Calculated properties

In the lab, AlN (P63mc) shows a shear modulus of 130.8 GPa, a Young's modulus of 350 GPa (typical value) and a Poisson's ratio of 0.24 (ceramic). With GGA-PBEsol, we obtain for AlN (space group Fm-3m) a Voigt–Reuss–Hill shear modulus of 229.0 GPa, a VRH Young's modulus of 532.7 GPa, an elastic constant C<sub>11</sub> of 456.0 GPa, an elastic constant C<sub>12</sub> of 167.4 GPa, an elastic constant C<sub>44</sub> of 312.0 GPa and a Voigt-Reuss-Hill Poisson ratio ν<sub>VRH</sub> of 0.163.
In experiments on WO3 (P21/c), the band gap is 2.6 eV (n-type). With HSE06, we obtain for a neutral argon interstitial in cubic WO<sub>3</sub> (32-atom cell) a calculated widest gap in the density of states around E<sub>F</sub> of 1.448 eV and a calculated energy gap between occupied and unoccupied states of 1.448 eV.
When PtSi (Pnma) is measured, the volume is 14.79 Å³/atom (diffraction). Calculations on orthorhombic PtSi (space group Pnma, no. 62) with PET-OMat-S (machine-learned potential) yield a volume of 15.3 Å3/atom.
Calculations on a sheet of BiInSb2Te6 (space group Cm) (1 layer) with PBE+D3(BJ) yield a ΔH<sub>f</sub> of -0.09 eV/atom.
Calculations on the (110) facet of zinc-blende SiGe (5.9 Å film, hydrogen-capped) with GGA-PBE yield an E<sub>vac</sub> − E<sub>VBM</sub> of 4.67 eV.
Calculations on RuCoPt3Al5 (space group Amm2) with PET-OMat-S (machine-learned potential) yield a Debye temperature from elastic wave velocities of 332.0 K.
Calculations on a 2D sheet of BiSbTe<sub>3</sub> (space group P2<sub>1</sub>/m, no. 11) (2 layers) with PBE+D3(BJ) yield a conduction band minimum below the vacuum level of 4.34 eV.
Calculations on InGa3PBi2Sb (space group Cm) with PET-OMAD-S (machine-learned potential) yield a volume of 29.0 Å3/atom.
With r²SCAN, we obtain for the (100) facet of HfNiSi<sub>2</sub> (space group Pmn2<sub>1</sub>, no. 31) (3.8 Å film) a DOS within ~0.2 eV of E<sub>F</sub> of 0.355 states/eV per atom.
Calculations on MoW<sub>2</sub>O<sub>9</sub> (space group P-3m1, no. 164) with GGA-PBEsol (remark: doubtful: the cell and its end members may not have kept one structure) yield a formation energy referenced to the Pm-3m phases of WO<sub>3</sub> and MoO<sub>3</sub> of 1.512 meV per atom.
With GGA-PBEsol, we obtain for the (100) surface of TiNiSi2 (space group Pmn21) (3.8 Å film) a WF of 4.56 eV.
With LAK, we obtain for neutral silicon on the chromium site in a sheet of CrSiTe<sub>3</sub> (30-atom cell) a WF of 4.40 eV.
Calculations on the (110) facet of L10 MnGa (3.8 Å film) with GGA-PBEsol yield a mean nearest-neighbor separation of 2.611 angstrom, an extent of the slab's atomic coordinates along the surface normal of 2.099 angstrom and a shortest interatomic contact of 2.611 angstrom.
With PET-OMat-S (machine-learned potential), we obtain for magnesium at the gallium position in Ge<sub>2</sub>SbGaTe<sub>5</sub> (space group P3m1, no. 156) (1 in 4) (remark: doubtful: it includes the strain energy of another functional's geometry) a substitution energy of -1.09 eV.
Calculations on the (001) facet of Fe<sub>2</sub>Co<sub>2</sub>Ni (space group C2/m, no. 12) (5.5 Å film) with GGA-PBE yield a magnetic moment per atom of 1.97 μB per atom.
With LDA, we obtain for CaMn<sub>2</sub>PAs (space group P3m1, no. 156) a unit cell dimension a of 3.745 angstrom, a unit-cell parameter c of 6.737 angstrom, a density of 5.191 g/cm^3, a mean nearest-neighbor separation of 2.351 angstrom and a shortest interatomic contact of 2.177 angstrom.
Calculations on the (110) facet of Mn (space group Fm-3m, no. 225) (12.4 Å film) with MEAM (force field) yield a surface formation energy of 1.52 J/m^2.
Calculations on PtNiTe<sub>2</sub> (space group P-3m1, no. 164) with MACE-MPA-0 (machine-learned potential) yield a volume of 20.7 Å3/atom.
Calculations on the (110) surface of beta-HgS (space group F-43m) (12.5 Å film) with Stillinger-Weber (force field) yield a surface formation energy of 0.66 J/m^2.
With LDA, we obtain for the (010) facet of Ni<sub>2</sub>AuAg (space group C2/m, no. 12) (6.9 Å film) a DOS within ~0.2 eV of E<sub>F</sub> of 1.287 states/eV per atom, a spin polarization ratio near the Fermi energy of -67.75 % and a largest on-site spin moment of 0.634 μ_B.
Calculations on WTiN<sub>2</sub> (space group P-3m1, no. 164) with GGA-PBEsol (remark: doubtful: it includes the strain energy of another functional's geometry) yield a ΔH<sub>f</sub> of -1.12 eV/atom.
When MoSSe (Janus 1H monolayer, P3m1) is measured, the optical gap is 1.75 eV (monolayer, 77 K, photoluminescence). Calculations on Te substituting for S in MoSSe (space group P-6m2) (1 in 8) with PBE+D3(BJ) yield a calculated widest gap in the density of states around E<sub>F</sub> of 0.658 eV and a calculated energy gap between occupied and unoccupied states of 0.658 eV.
With MACE-MPA-0 (machine-learned potential), we obtain for the (100) facet of PtNiGeSi (space group Pmn2<sub>1</sub>, no. 31) (5.3 Å film) a surface formation energy of 1.36 J/m^2.
With HSE06, we obtain for indium at the titanium position in TiRuO<sub>4</sub> (space group Cmmm, no. 65) (1 in 4) (remark: doubtful: the cells may be in different spin or electronic states, so their differences needn't come from the stated change) a total spin magnetic moment of the cell of 1 μ_B and a largest on-site spin moment of 1.757 μ_B.
When Bi (R-3m) is measured, a = 4.537, c = 11.838 Å (As type, hexagonal axes, X-ray diffraction) and the density is 9.75 g/cm³ (arsenic structure). Calculations on rhombohedral Bi with GGA-PBEsol yield a unit cell dimension a of 4.525 angstrom, a unit-cell parameter c of 11.62 angstrom, a density of 10.11 g/cm^3, a mean nearest-neighbor separation of 3.078 angstrom and a shortest interatomic contact of 3.078 angstrom.
Calculations on the (010) facet of InGaN<sub>2</sub> (space group Pmc2<sub>1</sub>, no. 26) (11.8 Å film) with PET-OMat-S+D3(BJ) (machine-learned potential) yield a surface formation energy of 1.73 J/m^2.
With optB86b-vdW, we obtain for a 2D sheet of Mo<sub>2</sub>SSe<sub>3</sub> (space group P2<sub>1</sub>/m, no. 11) (1 layer) a hole effective mass m<sub>h</sub>* harmonically averaged over directions of 0.655 m0.
With GGA-PBEsol, we obtain for NaLiSi4N6 (space group Cm) a total (electronic + ionic) dielectric constant of 8.9.
With PBE+D3(BJ), we obtain for a 2D sheet of In<sub>2</sub>SeS (space group P-3m1, no. 164) (3 layers) a cleavage energy E<sub>cl</sub> of 0.30 J/m^2.
Calculations on ZrSnS<sub>2</sub>Se<sub>2</sub> (space group P2/m, no. 10) with LDA yield a volume of 23.0 Å3/atom.
Calculations on antimony at the cadmium position (site 3 of 4) in Cd<sub>6</sub>SSe<sub>5</sub> (space group R3, no. 146) (1 in 12) with r²SCAN yield a unit cell dimension a of 7.502 angstrom, a unit-cell parameter c of 21.38 angstrom, a mean dopant–neighbour distance over the 4 closest atoms of 2.847 angstrom and an atomic volume change ΔΩ/Ω<sub>0</sub> of 2.437 %.
With LDA, we obtain for the (100) facet of Si<sub>3</sub>CGe<sub>2</sub> (space group Imm2, no. 44) (3.6 Å film) (remark: doubtful: it includes the strain energy of another functional's geometry) a surface formation energy of 1.05 J/m^2.